{"compound": "K₂S (potassium sulfide)", "space_group": "Fm3̄m, #225", "system": "+1% strain applied along the [111] axis", "method": "GGA-PBEsol", "average volume per atom [Å³/atom]": 33.1, "observed": "unstrained K2S (Fm-3m): volume = 33.65 Å³/atom (diffraction)"}
{"compound": "ordered Mg₀.₂₅Zn₀.₂₅Cd₀.₂₅Hg₀.₂₅Se", "space_group": "I4̄, #82", "method": "MS-PBEl", "average volume per atom [Å³/atom]": 27.2}